DFT results

formula & space group & case & theory & remark & result & lab value \\
\hline
BaRaCaSeO6 & F-43m & - & DD-RSH-CAM & - & calculated smallest direct gap 5.763 eV & - \\
tetragonal B7N5P2 & No. 119 & - & PET-OMat-S+D3(BJ) (machine-learned potential) & - & bulk modulus 273 GPa & - \\
rhombohedral IrNiSi4 & No. 166 & - & hybrid DFT (HSE06) & doubtful: it includes the strain energy of another functional's geometry & formation energy -0.48 eV/atom & - \\
Cd2HgIn3Sb3S3 & Cm & - & DFT (r2SCAN) & - & volume 30.7 Å³/atom & - \\
VAu & Cmmm & - & PET-OMAD-S (machine-learned potential) & - & formation energy 0.02 eV/atom & - \\
Mg2YZn3 & P4/mmm & - & PET-MAD-S 1.6 (machine-learned potential) & - & elastic constant C44 43.90 GPa; Poisson's ratio (Hill average) 0.279; longitudinal speed of sound in a polycrystal 4.423 km/s; transverse speed of sound in a polycrystal 2.449 km/s; elastic Debye temperature 303.7 K & - \\
hexagonal Zr4C2SbP & No. 187 & - & DFT (PBEsol) & - & resistivity at 300 K 72.7 μΩ cm & - \\
trigonal V5Mo & No. 164 & +2.4% biaxial strain in the (0001) plane & optB88-vdW & doubtful & energy relative to the unstrained cell 5.303 meV/atom & - \\
Al3B2As5 & Imm2 & -1.5% biaxial strain in the (100) plane & PET-MAD-S 1.6+D3(BJ) (machine-learned potential) & - & energy relative to the unstrained cell 5.950 meV/atom; mean in-plane stress, positive in tension -3.456 GPa & - \\
rhombohedral NbO & No. 166 & - & LDA+SOC & - & volume 10.4 Å³/atom & NbO (Pm-3m): volume = 12.44 Å³/atom (diffraction) \\
Cu2GaBTe4 & I-4 & -0.5% uniaxial strain along [100] & DFT (PBEsol) & doubtful & static dielectric constant 14.4 & - \\
RbScC2S6 & R-3 & - & HSE12s & - & calculated band gap 2.05 eV & - \\